DFT results

| formula | symmetry | system | method | remark | result | observed |
|---|---|---|---|---|---|---|
| PdLaAs | P6₃/mmc | - | DFT (r2SCAN) | - | density ρ 7.89 g/cc; energy above the lowest-energy combination of other phases -51 meV atom⁻¹; cohesive energy (E_coh) 5.03 eV/atom; density of states at the Fermi level 0.11 per eV per atom | - |
| (112̄)-oriented Sn₄ZnNa₂Ge surface | Cc | - | DFT (r2SCAN) | may be polar | surface energy γ 0.6 J m⁻² | - |
| ZnGeCl4 | P21/c | - | hybrid DFT (HSE06) | - | computed smallest direct gap 4.89 eV; density ρ 2.45 g/cc; energy above the lowest-energy combination of other phases 49 meV atom⁻¹ | - |
| Na₃SrFe₂P₃O₁₂ | R3̄c | - | r²SCAN+U | - | average volume per atom 12 Å3/atom | - |
| Al₄FeCr | P4/mmm | - | DFT (r2SCAN) | - | net spin moment 0.0 μB/atom | - |
| (104)-oriented Sc₄ZnGe₃O₄ surface | P4̄m2 | - | DFT-PBEsol | - | surface energy γ 1.1 J m⁻² | - |
| Al₃Y₂Ge | R3̄m | - | DFT (r2SCAN) | - | density ρ 4.64 g/cc; energy above the lowest-energy combination of other phases 70 meV atom⁻¹; cohesive energy (E_coh) 4.40 eV/atom; density of states at the Fermi level 0.30 per eV per atom | - |
| LiAlGe | F-43m | - | DFT (r2SCAN) | - | average volume per atom 18 Å3/atom | volume = 17.81 Å³/atom (293 K, diffraction) |
| PdAlO2 | R-3m | - | DFT (r2SCAN) | - | heat of formation -2.2 eV/atom | - |
| Y₂Bi₁₂O₂₆Te₅Se₂ | Fmm2 | - | r²SCAN+rVV10 | - | net spin moment 0.0 μB/atom | - |
| Al₃Sc | R3̄m | - | DFT (r2SCAN) | - | 300 K resistivity of 8-nm-wide square nanowires from r2SCAN, corrected for spin-orbit interaction where applicable 35.6 μΩ-cm; Drude relaxation time at room temperature (r2SCAN, with any spin-orbit correction) 17.8 fs; r2SCAN Ziman electron-phonon resistivity at 77 K, SOC-corrected where applicable 1.44 μΩ-cm; unscreened free-carrier plasma energy (r2SCAN meta-GGA, any SOC correction included) 4.00 eV; (1/ρ)(dρ/dT) of the phonon-limited resistivity at room temperature in r2SCAN with any SOC correction 0.406 % per K; ρ_max/ρ_min over directions (r2SCAN, SOC-corrected where applicable) 1.14 | - |
| Ag2MgO2 | P41212 | temperature: 300 | Boltzmann equation in PET-MAD, on a structure that the potential relaxed and DFT didn't | - | fractional contribution of the wave-like channel to κph at room temperature from the BTE using a machine-learning potential (MLP) 6.00 %; 4ph share of the total scattering rate of heat-carrying phonons at room temperature (phonon BTE with an ML potential) 11.0 %; mean free path above which phonons carry half of the heat at room temperature (Boltzmann transport, machine-learned potential) 22.4 nm; κph(300 K) along a from Boltzmann transport with a machine-learned force field 3.46 W/(m K); κ_lat along the b axis at room temperature from the phonon Boltzmann equation with a machine-learned potential 3.46 W/(m K); κph ∥ c (300 K, BTE, ML potential) 4.18 W/(m K) | - |